With LDA, we obtain for the (100) surface of BiCuSeO (P4/nmm) (3.9 Å film) a calculated energy band gap of 0.4 eV. When bulk BiCuSeO (ZrSiCuAs type, P4/nmm) is measured, the band gap is 0.82 eV.
With rVV10, we obtain for a 2D slab of 1T-Sc₂CCl₂ (3 monolayers) a calculated energy band gap of 0.8 eV.
With HSE06, we obtain for Ba₂SrHfTi₂O₉ (Cmmm) a calculated energy band gap of 3.6 eV.
Calculations on BN (P6̄m2) with PBE0@PBE yield a calculated energy band gap of 6.4 eV. In experiments on it, the optical gap is 6.04 eV (deep-UV cryogenic micro-photoluminescence of the exciton).